[HSE03] AlScLa₂O₆ in P4/mmm, #123, pressure: 7.5 GPa: calculated smallest direct gap = 4.113 eV
[HSE06@PBE] ZnCdMgTe₃ in P3m1, #156, +1% biaxial strain in (0001), no Poisson relaxation: calculated smallest direct gap = 1.626 eV
[HSE06@PBE] potassium telluride in Fm-3m, #225, +3.6% [001]/[110] shear strain: calculated smallest direct gap = 2.808 eV
[LAK] BiSbSe₂Te, freestanding sheet: calculated smallest direct gap = 1.514 eV
[HSE06@PBE] Si₂GeN₄ in P2₁/m, #11, ε_biax = -2.4% in the (100) plane: calculated smallest direct gap = 5.629 eV
[BLYP+D3] GaInAl₂O₆ in R3, #146: calculated smallest direct gap = 2.987 eV
[r²SCAN] Mg4SeTe3 in P3m1, -1.5% biaxial strain in the (0001) plane, other dimensions held: calculated smallest direct gap = 2.791 eV
[GW (G₀W₀@PBEsol)] rock-salt magnesium selenide in Fm-3m, #225: calculated smallest direct gap = 3.884 eV; vs measured: MgSe (zincblende, F-43m): band gap = 4.0 eV
[GW (G₀W₀@PBE)] stishovite (silica), pressure: 8 GPa: calculated smallest direct gap = 8.262 eV; vs measured: SiO2 (P42/mnm) at ambient pressure: optical gap = 8.75 eV (single crystal, 290 K, optical absorption threshold)
[r²SCAN] In₄PAsSb₂ in R3m, #160, +4.5% [1-100]/[0001] shear strain (remark: doubtful: the gap is so narrow that the bands may be crossed or inverted): calculated smallest direct gap = 0.021 eV
[HSEsol] In₂Sc₃N₅ in R-3m, #166: calculated smallest direct gap = 3.047 eV
[HSE06@PBE] GeCO4 in C2: calculated smallest direct gap = 4.444 eV
[PBE] K3CuCr2O8 in P-3m1, on the lattice of K3NaCr2O8: calculated smallest direct gap = 1.205 eV
[PBE+D3(BJ)] WMo3S8 in Cm, -2% uniaxial strain along [010]: calculated smallest direct gap = 1.514 eV
[PBEsol0] C in Fd-3m, +1.5% uniaxial strain along [001]: calculated smallest direct gap = 7.590 eV; vs measured: unstrained C (diamond, Fd-3m): smallest direct gap = 7.4 eV (298 K)
[LDA] ZrSi₂O₆ in C222, #21, [010] axis strained by -3%, remaining dimensions unchanged: calculated smallest direct gap = 5.183 eV
[HSE06@PBE] Zr3N4 in I-43d: calculated smallest direct gap = 2.870 eV; vs measured: Zr3N4 (cubic (c-Zr3N4), I-43d): band gap = 1.6 eV
[revPBE] PbSe, sheet, -1% uniaxial strain in its plane, at right angles to a shortest lattice vector: calculated smallest direct gap = 1.239 eV
[HSE06@PBE] HInO₂ in Pa-3, #205, initial structure: P213: calculated smallest direct gap = 3.491 eV; vs measured: HInO2 (Pmn21): optical gap = 3.7 eV (at an unstated temperature, by diffuse reflectance, on a powder)
[B3LYP] wurtzite mercury telluride (remark: doubtful: the k-mesh, or the interpolation on it, may be too coarse): calculated smallest direct gap = 0.492 eV; vs measured: HgTe (zincblende, F-43m): band gap = 0.0 eV (298 K, zero-gap, direct)
[PBE] Ga3Al3P5As in Pmm2, +0.5% uniaxial strain along [100]: calculated smallest direct gap = 1.537 eV
[HSE06@PBE] Nb₂LiKO₆ in R3m, #160, ε_biax = -0.8% in the (0001) plane: calculated smallest direct gap = 3.954 eV
[r²SCAN] K₆Si₂O₇ in P2₁/c, #14, uniaxially strained by +0.8% along [010]: calculated smallest direct gap = 4.255 eV
[mBJ] t-hafnium oxide: calculated smallest direct gap = 6.424 eV; vs measured: HfO2 (phase not stated): smallest direct gap = 5.9 eV
[revPBE] ScSbSeTe₂, freestanding sheet: calculated smallest direct gap = 0.983 eV
[optB88-vdW] PbZrBa₂O₆ in Fm-3m, #225: calculated smallest direct gap = 2.294 eV
[HSE06@PBE] Ga₄In₄SSe₇ in P3m1, #156: calculated smallest direct gap = 1.108 eV
[rSCAN] GaBAs₂ in P-6m2, #187: calculated smallest direct gap = 0.774 eV
[r²SCAN] Pb3ZrTi2O9 in Pmm2, +1% biaxial strain in the (010) plane: calculated smallest direct gap = 2.680 eV
[RPBE] RbPbI3 in Pnma: calculated smallest direct gap = 2.561 eV
[HSE06] PbSn4S5 in I4/mmm, on the lattice of PbSn4Se5 (remark: doubtful: a control may not isolate what it is meant to, or may not be quite as described): calculated smallest direct gap = 0.517 eV
[PBEsol] Hf2ZrTiO8 in P2/m, +1% uniaxial strain along [001]: calculated smallest direct gap = 2.378 eV